Calculated properties

Q: What does PBE give for AlO8Te2V (P2_1/c)?
A: The a-axis lattice constant is 8.325 Å, the b-axis length is 4.893 Å, the cell length c is 17.839 Å and the lattice angle β is 112.39 degrees.
When it is measured, a = 7.935 Å (298 K, X-ray diffraction, on the paper's own axes).

Q: What does AM05 give for orthorhombic osmium diboride?
A: The a-axis lattice constant is 2.855 Å, the b-axis length is 4.661 Å and the cell length c is 4.058 Å.
When it is measured, a = 2.872, b = 4.684, c = 4.096 Å (diffraction, on the paper's own axes).

Task: estimate the PBE+D3 result for tantalum trichloride (TaCl3) (C2/m).
Answer: a-axis lattice constant 6.137 Å, b-axis length 9.805 Å, cell length c 6.372 Å and lattice angle β 106.41 degrees

Task: estimate the r2SCAN result for AgBiP2Se6 (R-3).
Answer: a-axis lattice constant 6.709 Å and cell length c 41.802 Å
When AgBiP2Se6 (R-3) is measured, a = 6.652, c = 39.615 Å (single crystal, 298 K, single-crystal X-ray diffraction).

Task: estimate the HSE06 result for A15 niobium-germanium.
Answer: a-axis lattice constant 5.129 Å
In the lab, Nb3Ge (Pm-3n) shows a = 5.166 Å (β-W).

Q: What does r2SCAN+D3 give for yttrium(III) chloride (YCl3) (C2/m)?
A: The a-axis lattice constant is 6.870 Å, the b-axis length is 11.852 Å, the cell length c is 6.371 Å and the lattice angle β is 110.88 degrees.
Experimentally, it has a = 6.92, b = 11.94, c = 6.44 Å (diffraction, on the paper's own axes).

Q: What does r2SCAN0 give for IrSn2 (Fm-3m)?
A: The a-axis lattice constant is 6.308 Å.
Experimentally, it has a = 6.34 Å (fluorite, 298 K).

Task: estimate the SCAN result for double perovskite AgBr6Cs2Tl.
Answer: a-axis lattice constant 11.113 Å
In the lab, it shows a = 11.08 Å.

Task: estimate the PBE result for rutile ruthenium(IV) oxide.
Answer: a-axis lattice constant 4.524 Å and cell length c 3.120 Å
When RuO2 (P42/mnm) is measured, a = 4.51, c = 3.11 Å (tetragonal).

Task: estimate the PBE+D3 result for lanthanum tritelluride (LaTe3) (Cmcm).
Answer: a-axis lattice constant 4.370 Å, b-axis length 26.034 Å and cell length c 4.381 Å
In the lab, it shows a = 4.405, c = 4.42 Å (on the paper's own axes).

Q: What does r2SCAN+U+rVV10 give for Cl2Cu3H6MgO6 (P-3m1)?
A: The a-axis lattice constant is 6.210 Å and the cell length c is 5.693 Å.
As measured, it has a = 6.273, c = 5.747 Å (293 K, diffraction).

Task: estimate the PBE+D3 result for alpha-dysprosium.
Answer: a-axis lattice constant 3.551 Å and cell length c 5.549 Å
Measurements on it find a = 3.592, c = 5.655 Å.

Q: What does vdW-DF2 give for ISSc (Pmmn)?
A: The a-axis lattice constant is 4.020 Å, the b-axis length is 5.154 Å and the cell length c is 9.304 Å.

Task: estimate the r2SCAN0 result for lead germanate (Pb5Ge3O11) (P3).
Answer: a-axis lattice constant 10.254 Å and cell length c 10.688 Å
When it is measured, a = 10.19, c = 10.624 Å (ferroelectric, trigonal P3).

Q: What does revPBE give for berthierite (FeSb2S4) (Pnma) (remark: it relaxed far from the starting structure)?
A: The a-axis lattice constant is 11.910 Å, the b-axis length is 3.828 Å and the cell length c is 15.174 Å.
When FeSb2S4 (Pnma) is measured, a = 11.423, b = 3.765, c = 14.174 Å (diffraction, on the paper's own axes).

Task: estimate the MS2 result for wurtz-kesterite Li2Se4SnZn.
Answer: a-axis lattice constant 6.722 Å, b-axis length 7.062 Å, cell length c 10.695 Å and lattice angle β 128.89 degrees
In the lab, Li2Se4SnZn (Pc) shows a = 6.685, b = 7.03 Å (single crystal, 296 K, single-crystal X-ray diffraction, on the paper's own axes).

Q: What does PBE give for Al3Pt2 (P-3m1)?
A: The a-axis lattice constant is 4.241 Å and the cell length c is 5.233 Å.
In experiments on it, a = 4.208, c = 5.172 Å (Ni2Al3 type).

Q: What does r2SCAN+D3 give for Ni5Pr (P6/mmm)?
A: The a-axis lattice constant is 4.915 Å and the cell length c is 3.910 Å.
When Ni5Pr (P6/mmm) is measured, a = 4.95, c = 3.97 Å (Zn5Ca type).

Task: estimate the r2SCAN+rVV10 result for strontium hexaboride (SrB6) (Pm-3m).
Answer: a-axis lattice constant 4.183 Å
Experimentally, SrB6 (Pm-3m) has a = 4.195 Å (CaB6 type).

Q: What does optB86b-vdW give for trigonal lithium hexafluorozirconate?
A: The a-axis lattice constant is 4.987 Å and the cell length c is 4.662 Å.
Experimentally, it has a = 4.973, c = 4.658 Å (diffraction).

Task: estimate the vdW-DF-cx result for O12P3RbTi2 (R-3c).
Answer: a-axis lattice constant 8.338 Å and cell length c 23.750 Å
As measured, it has a = 8.29, c = 23.53 Å (295 K, diffraction).

Task: estimate the LDA result for CsCl-type IrLu.
Answer: a-axis lattice constant 3.281 Å
In the lab, it shows a = 3.332 Å (CsCl type).

Q: What does vdW-DF3-opt2 give for B2 CuSc (Pm-3m)?
A: The a-axis lattice constant is 3.227 Å.
Experimentally, it has a = 3.257 Å (experimental lattice constant quoted from earlier work).

Task: estimate the vdW-DF-cx result for alpha-ThSi2-type lanthanum disilicide (I4_1/amd).
Answer: a-axis lattice constant 4.293 Å and cell length c 13.835 Å
Experiment gives it a = 4.272, c = 13.72 Å (ThSi2 type).

Q: What does r2SCAN0 give for Zr2SnC MAX phase (P63/mmc)?
A: The a-axis lattice constant is 3.351 Å and the cell length c is 14.653 Å.
As measured, it has a = 3.358, c = 14.57 Å (211 MAX phase).

Task: estimate the LAK result for Ge3Ti5 (P6_3/mcm).
Answer: a-axis lattice constant 7.609 Å and cell length c 5.245 Å
Measurements on Ge3Ti5 (P63/mcm) find a = 7.552, c = 5.234 Å (Mn5Si3 type (D8_8), X-ray diffraction).

Q: What does SCAN give for alpha-Li2IrO3 (C2/m)?
A: The a-axis lattice constant is 5.040 Å, the b-axis length is 8.864 Å, the cell length c is 5.080 Å and the lattice angle β is 108.98 degrees.
Experimentally, it has a = 5.17, b = 8.937, c = 5.123 Å (powder XRD, on the paper's own axes).

Task: estimate the PBE+D3 result for perovskite KCoF3 (Pm-3m).
Answer: a-axis lattice constant 4.085 Å
Measurements on KCoF3 (Pm-3m) find a = 4.069 Å (cubic, single crystal, 294.6 K, X-ray Bond technique).

Q: What does HSE06 give for SrMg3SiN4 (I41/a)?
A: The a-axis lattice constant is 11.492 Å and the cell length c is 13.516 Å.
As measured, it has a = 11.495, c = 13.512 Å (293 K, diffraction).

Task: estimate the SCAN result for Ge3La5 (P6_3/mcm).
Answer: a-axis lattice constant 9.095 Å and cell length c 6.758 Å
As measured, it has a = 8.96, c = 6.8 Å (hexagonal).

Task: estimate the rVV10 result for CsO6ScSe2 (Pnma).
Answer: a-axis lattice constant 17.589 Å, b-axis length 5.701 Å and cell length c 6.883 Å
When it is measured, a = 17.48, b = 5.604, c = 6.992 Å (298 K, diffraction, on the paper's own axes).

Q: What does PBE give for marcasite-type ruthenium diantimonide?
A: The a-axis lattice constant is 6.026 Å, the b-axis length is 6.749 Å and the cell length c is 3.226 Å.
Measurements on it find a = 5.951, b = 6.674, c = 3.179 Å (X-ray diffraction, on the paper's own axes).